formula  symmetry  case  experimental value  method  remark  result
trigonal Te  P3121  (10-11) surface, 8.4 Å film  -  DFT-PBEsol  -  film thickness (nucleus to nucleus) 8.853 Å
Zn6Se2STe3  P31m  -  -  vdW-DF-cx  doubtful: the gap is so narrow that the bands may be inverted  conduction-band effective mass 0.08 m_0
InS  Fm-3m  -  InS (Pnnm): volume = 23.29 Å³/atom (diffraction)  PET-MAD-S 1.6 (machine-learned potential)  -  cell volume per atom 22.4 Å³/atom
LiAlS2  R3m  (11-20) surface, 5.7 Å film  -  HSE06@PBE  -  ionisation energy 6.87 eV